Computed values

formula	space group	system	measured	functional	remark	result
K6MnTe4	#186	FM spin arrangement	-	SCAN	doubtful: it includes the strain energy of another functional's geometry	formation enthalpy -1.11 eV/atom
PbGeAs2	R3m	-	-	DFT-LDA	-	formation enthalpy 0.13 eV/atom
CdI2-type hafnium diselenide	-	biaxially strained by +0.75% in the (0001) plane	-	DFT-LDA	-	lowest optical phonon frequency at Γ (imaginary shown as negative) 97.63 cm^-1
ordered Sn0.0625Ge0.9375	#156	-	-	r2SCAN meta-GGA	-	length of lattice vector a 4.038 Å; unit cell dimension c 26.70 Å; volumetric mass density 5.320 g cm⁻³; mean nearest-neighbor separation 2.473 Å
BeZn2	#38	biaxially strained by +1% in the (100) plane	-	MACE-MPA-0 (machine-learned potential)	-	volume per atom 12.5 Å3/atom
Cu3Te2	#99	biaxially strained by +1.5% in the (001) plane	-	PET-OMat-S (machine-learned potential)	-	volume per atom 20.1 Å3/atom
InMnO3	#194	keeping the InCoO3 lattice	-	DFT (PBEsol)	-	net spin moment 0.74 Bohr magnetons per atom
CuO (cupric oxide)	#131	(001) in-plane biaxial strain of -2.25%, no out-of-plane cell relaxation	-	DFT (PBE)	-	DOS within ~0.2 eV of E_F 0.556 states/eV per atom; average electron speed at the Fermi level 2.991 10⁵ m/s; strain energy E_s 12.56 meV atom⁻¹; average in-plane normal stress (+ tensile, − compressive) -6.860 GPa
GeHf2N4	#6	-	-	PET-MAD-S 1.6 (machine-learned potential)	without LO-TO splitting	highest phonon wavenumber at q = 0 (without LO–TO splitting) 882 cm^-1
ZrSiN2O	#8	-	-	DFT (PBE)	-	volume per atom 14.6 Å3/atom
TiIr2Al	#123	keeping the TiCo2Al lattice	-	MACE-MPA-0 (machine-learned potential)	-	incompressibility 418 GPa
hcp Ru	P63/mmc	-	volume = 13.57 Å³/atom (diffraction)	GFN1-xTB (tight binding)	-	volume per atom 14.1 Å3/atom